First-principles data

Crystal & Symmetry & System & Functional & Result & experiment \\
\hline
magnesia & Fm-3m & temperature: 300 & r2SCAN+rVV10 & lattice thermal conductivity in its best direction at 300 K by the Boltzmann equation in r2SCAN 62.54 W/(m K); mean lattice thermal conductivity with one isotope of each element at 300 K by the Boltzmann equation in r2SCAN 72.08 W/(m K); share of the heat-carrying phonons' scattering that is by four-phonon collisions at 300 K by the Boltzmann equation in r2SCAN 10.1 %; free path beyond which half of the heat is carried at 300 K by the Boltzmann equation in r2SCAN 44.6 nm; lattice thermal conductivity along a at 300 K by the Boltzmann equation in r2SCAN 62.54 W/(m K); lattice thermal conductivity along b at 300 K by the Boltzmann equation in r2SCAN 62.54 W/(m K) & thermal conductivity = 42 W/(m K) (ceramic, 293 K, commercial material) \\
ordered GaSb0.5P0.5 & I-42d & temperature: 300 & DFT (r2SCAN) & lattice thermal conductivity in its best direction at 300 K by the Boltzmann equation in r2SCAN 28.79 W/(m K); mean lattice thermal conductivity with one isotope of each element at 300 K by the Boltzmann equation in r2SCAN 28.96 W/(m K); share of the heat-carrying phonons' scattering that is by four-phonon collisions at 300 K by the Boltzmann equation in r2SCAN 12.8 %; free path beyond which half of the heat is carried at 300 K by the Boltzmann equation in r2SCAN 309.5 nm; lattice thermal conductivity along a at 300 K by the Boltzmann equation in r2SCAN 28.79 W/(m K); lattice thermal conductivity along b at 300 K by the Boltzmann equation in r2SCAN 28.79 W/(m K) & - \\
potassium palladium telluride K2Pd3Te4 & Fddd & temperature: 300 & DFT (r2SCAN) & lattice thermal conductivity in its best direction at 300 K by the Boltzmann equation in r2SCAN 0.53 W/(m K); mean lattice thermal conductivity with one isotope of each element at 300 K by the Boltzmann equation in r2SCAN 0.42 W/(m K); share of the heat-carrying phonons' scattering that is by four-phonon collisions at 300 K by the Boltzmann equation in r2SCAN 17.0 %; free path beyond which half of the heat is carried at 300 K by the Boltzmann equation in r2SCAN 7.2 nm; lattice thermal conductivity along a at 300 K by the Boltzmann equation in r2SCAN 0.50 W/(m K); lattice thermal conductivity along b at 300 K by the Boltzmann equation in r2SCAN 0.53 W/(m K) & - \\
intermetallic CaMg2Bi2 & P-3m1 & temperature: 300, grain: 50 & DFT (r2SCAN) & lattice thermal conductivity in its best direction at 300 K by the Boltzmann equation in r2SCAN 4.86 W/(m K); mean lattice thermal conductivity with one isotope of each element at 300 K by the Boltzmann equation in r2SCAN 4.76 W/(m K); share of the heat-carrying phonons' scattering that is by four-phonon collisions at 300 K by the Boltzmann equation in r2SCAN 11.2 %; free path beyond which half of the heat is carried at 300 K by the Boltzmann equation in r2SCAN 62.8 nm; lattice thermal conductivity along a at 300 K by the Boltzmann equation in r2SCAN 4.67 W/(m K); lattice thermal conductivity along b at 300 K by the Boltzmann equation in r2SCAN 4.67 W/(m K) & thermal conductivity = 2.9 W/(m K) (polycrystal, 302 K, less the electrons' part) \\
strontium mercury antimonide Sr3Hg3Sb4 & I-43d & temperature: 300 & DFT (r2SCAN) & lattice thermal conductivity in its best direction at 300 K by the Boltzmann equation in r2SCAN 0.43 W/(m K); mean lattice thermal conductivity with one isotope of each element at 300 K by the Boltzmann equation in r2SCAN 0.44 W/(m K); share of the heat-carrying phonons' scattering that is by four-phonon collisions at 300 K by the Boltzmann equation in r2SCAN 22.3 %; free path beyond which half of the heat is carried at 300 K by the Boltzmann equation in r2SCAN 14.7 nm; lattice thermal conductivity along a at 300 K by the Boltzmann equation in r2SCAN 0.43 W/(m K); lattice thermal conductivity along b at 300 K by the Boltzmann equation in r2SCAN 0.43 W/(m K) & - \\
Ag2MgSiTe4 & I-4 & temperature: 300 & r2SCAN+rVV10 & lattice thermal conductivity in its best direction at 300 K by the Boltzmann equation in r2SCAN 0.87 W/(m K); mean lattice thermal conductivity with one isotope of each element at 300 K by the Boltzmann equation in r2SCAN 0.86 W/(m K); share of the heat-carrying phonons' scattering that is by four-phonon collisions at 300 K by the Boltzmann equation in r2SCAN 27.7 %; free path beyond which half of the heat is carried at 300 K by the Boltzmann equation in r2SCAN 33.5 nm; lattice thermal conductivity along a at 300 K by the Boltzmann equation in r2SCAN 0.87 W/(m K); lattice thermal conductivity along b at 300 K by the Boltzmann equation in r2SCAN 0.87 W/(m K) & - \\
Cs2W3Mo3Te6 & P-6 & temperature: 300 & r2SCAN+rVV10 & lattice thermal conductivity in its best direction at 300 K by the Boltzmann equation in r2SCAN 5.16 W/(m K); mean lattice thermal conductivity with one isotope of each element at 300 K by the Boltzmann equation in r2SCAN 2.15 W/(m K); share of the heat-carrying phonons' scattering that is by four-phonon collisions at 300 K by the Boltzmann equation in r2SCAN 5.7 %; free path beyond which half of the heat is carried at 300 K by the Boltzmann equation in r2SCAN 29.6 nm; lattice thermal conductivity along a at 300 K by the Boltzmann equation in r2SCAN 0.58 W/(m K); lattice thermal conductivity along b at 300 K by the Boltzmann equation in r2SCAN 0.58 W/(m K) & - \\
osmium beryllium silicide OsBeSi & I4mm & temperature: 300 & r2SCAN+rVV10 & lattice thermal conductivity in its best direction at 300 K by the Boltzmann equation in r2SCAN 31.64 W/(m K); mean lattice thermal conductivity with one isotope of each element at 300 K by the Boltzmann equation in r2SCAN 32.59 W/(m K); share of the heat-carrying phonons' scattering that is by four-phonon collisions at 300 K by the Boltzmann equation in r2SCAN 2.0 %; free path beyond which half of the heat is carried at 300 K by the Boltzmann equation in r2SCAN 80.3 nm; lattice thermal conductivity along a at 300 K by the Boltzmann equation in r2SCAN 31.64 W/(m K); lattice thermal conductivity along b at 300 K by the Boltzmann equation in r2SCAN 31.64 W/(m K) & - \\
ordered Mg0.5Cd0.5Sb2 & F222 & temperature: 300 & r2SCAN+rVV10 & lattice thermal conductivity in its best direction at 300 K by the Boltzmann equation in r2SCAN 2.93 W/(m K); mean lattice thermal conductivity with one isotope of each element at 300 K by the Boltzmann equation in r2SCAN 2.40 W/(m K); share of the heat-carrying phonons' scattering that is by four-phonon collisions at 300 K by the Boltzmann equation in r2SCAN 13.7 %; free path beyond which half of the heat is carried at 300 K by the Boltzmann equation in r2SCAN 50.0 nm; lattice thermal conductivity along a at 300 K by the Boltzmann equation in r2SCAN 1.68 W/(m K); lattice thermal conductivity along b at 300 K by the Boltzmann equation in r2SCAN 2.52 W/(m K) & - \\
cesium tin bismuth antimonide CsSn3BiSb2 & Pnma & temperature: 300 & DFT (r2SCAN) & lattice thermal conductivity in its best direction at 300 K by the Boltzmann equation in r2SCAN 1.75 W/(m K); mean lattice thermal conductivity with one isotope of each element at 300 K by the Boltzmann equation in r2SCAN 0.79 W/(m K); share of the heat-carrying phonons' scattering that is by four-phonon collisions at 300 K by the Boltzmann equation in r2SCAN 15.2 %; free path beyond which half of the heat is carried at 300 K by the Boltzmann equation in r2SCAN 12.7 nm; lattice thermal conductivity along a at 300 K by the Boltzmann equation in r2SCAN 0.41 W/(m K); lattice thermal conductivity along b at 300 K by the Boltzmann equation in r2SCAN 1.75 W/(m K) & - \\
La2Be2SiO7 & P21 & - & DFT (r2SCAN) & lattice thermal conductivity in its best direction at 300 K by the Boltzmann equation in r2SCAN 4.23 W/(m K) & - \\
AgCuGa2Te2Se2 & C2 & - & r2SCAN+rVV10 & lattice thermal conductivity in its best direction at 300 K by the Boltzmann equation in r2SCAN 2.51 W/(m K) & - \\
zinc-blende cadmium(II) telluride & - & temperature: 300 & r2SCAN+rVV10 & lattice thermal conductivity in its best direction at 300 K by the Boltzmann equation in r2SCAN 5.49 W/(m K); mean lattice thermal conductivity with one isotope of each element at 300 K by the Boltzmann equation in r2SCAN 5.62 W/(m K); share of the heat-carrying phonons' scattering that is by four-phonon collisions in r2SCAN with dispersion forces at 300 K 36 %; free path beyond which half of the heat is carried at 300 K by the Boltzmann equation in r2SCAN 154.8 nm; lattice thermal conductivity along a at 300 K by the Boltzmann equation in r2SCAN 5.49 W/(m K); lattice thermal conductivity along b at 300 K by the Boltzmann equation in r2SCAN 5.49 W/(m K) & thermal conductivity = 5.714 W/(m K) (295 K, photopyroelectric) \\
GaSCl & P213 & temperature: 300 & DFT (r2SCAN) & lattice thermal conductivity in its best direction at 300 K by the Boltzmann equation in r2SCAN 0.43 W/(m K); mean lattice thermal conductivity with one isotope of each element at 300 K by the Boltzmann equation in r2SCAN 0.43 W/(m K); share of the heat-carrying phonons' scattering that is by four-phonon collisions at 300 K by the Boltzmann equation in r2SCAN 17.0 %; free path beyond which half of the heat is carried at 300 K by the Boltzmann equation in r2SCAN 17.0 nm; lattice thermal conductivity along a at 300 K by the Boltzmann equation in r2SCAN 0.43 W/(m K); lattice thermal conductivity along b at 300 K by the Boltzmann equation in r2SCAN 0.43 W/(m K) & - \\
spinel magnesium cobaltite & - & temperature: 300 & DFT (r2SCAN) & lattice thermal conductivity in its best direction at 300 K by the Boltzmann equation in r2SCAN 64.32 W/(m K); mean lattice thermal conductivity with one isotope of each element at 300 K by the Boltzmann equation in r2SCAN 65.08 W/(m K); share of the heat-carrying phonons' scattering that is by four-phonon collisions at 300 K by the Boltzmann equation in r2SCAN 1.9 %; free path beyond which half of the heat is carried at 300 K by the Boltzmann equation in r2SCAN 201.4 nm; lattice thermal conductivity along a at 300 K by the Boltzmann equation in r2SCAN 64.32 W/(m K); lattice thermal conductivity along b at 300 K by the Boltzmann equation in r2SCAN 64.32 W/(m K) & - \\
Ge3P5 & C2/m & temperature: 300 & DFT (r2SCAN) & lattice thermal conductivity in its best direction at 300 K by the Boltzmann equation in r2SCAN 47.17 W/(m K); mean lattice thermal conductivity with one isotope of each element at 300 K by the Boltzmann equation in r2SCAN 22.71 W/(m K); share of the heat-carrying phonons' scattering that is by four-phonon collisions at 300 K by the Boltzmann equation in r2SCAN 10.2 %; free path beyond which half of the heat is carried at 300 K by the Boltzmann equation in r2SCAN 106.4 nm; lattice thermal conductivity along a at 300 K by the Boltzmann equation in r2SCAN 8.35 W/(m K); lattice thermal conductivity along b at 300 K by the Boltzmann equation in r2SCAN 47.17 W/(m K) & - \\